Calculated properties

We ran mBEEF on antiperovskite Ca3SnO (Pm-3m) (at 0.5 GPa) and found that its atomic volume is 22.8 Å^3/atom. Experiment gives Ca3SnO (Pm-3m) at ambient pressure a volume of 22.59 Å³/atom (diffraction).